Task: estimate the PBEsol result for Cs₂Rb₂K₃NaS₄ in Fmm2 (remark: without LO-TO splitting).
Answer: ω_max(Γ) 192 cm^-1

In the lab, unstrained PdCoO2 (delafossite, R-3m) shows a highest zone-centre phonon of 730 cm⁻¹ (single crystal).
Task: estimate the PET-MAD-S 1.6 (machine-learned potential) result for delafossite PdCoO2 in R-3m (+1.2% biaxial strain in the (0001) plane) (remark: without LO-TO splitting).
Answer: ω_max(Γ) 696 cm^-1

Task: estimate the HSE12s result for Ni₂AuGa in P4/mmm (+2.4% (001) biaxial strain) (remark: without LO-TO splitting).
Answer: ω_max(Γ) 236 cm^-1

Task: estimate the r2SCAN result for Cd₂Zn₂Se₃Te in Pm ([001]–[010] shear strain: +4.5%) (remark: without LO-TO splitting).
Answer: ω_max(Γ) 206 cm^-1

Q: What does PBEsol give for LuOsH6 in R-3m (remark: without LO-TO splitting)?
A: The ω_max(Γ) is 2040 cm^-1.

Task: estimate the r2SCAN result for Pb₅S₄Se in I4/mmm (remark: without LO-TO splitting).
Answer: ω_max(Γ) 223 cm^-1

Q: What does PBEsol give for AgAlS₂ in P3m1 (+0.75% (11-20) biaxial strain) (remark: without LO-TO splitting)?
A: The ω_max(Γ) is 441 cm^-1.

As measured, unstrained CdTe (F-43m) has a highest zone-centre phonon of 141 cm⁻¹ (Raman scattering).
Task: estimate the PBEsol result for cinnabar-type CdTe in P3₁21 (+0.5% [1-100] uniaxial strain) (remark: without LO-TO splitting).
Answer: ω_max(Γ) 170 cm^-1

Q: What does HSE06+D3 give for BiSCl in P3m1 (remark: without LO-TO splitting)?
A: The ω_max(Γ) is 270 cm^-1.

Q: What does r2SCAN+rVV10 give for HfMoS3Te in P3m1 (on the lattice of TiMoS3Te) (remark: without LO-TO splitting)?
A: The ω_max(Γ) is 406 cm^-1.

Q: What does LDA give for PtSBr₂ in P2₁/m (-1% (100) biaxial strain) (remark: without LO-TO splitting)?
A: The ω_max(Γ) is 391 cm^-1.

Task: estimate the PBEsol result for Sr₄AsP₁₁ in P1 (constrained to the Ba₄AsP₁₁ lattice) (remark: without LO-TO splitting).
Answer: ω_max(Γ) 450 cm^-1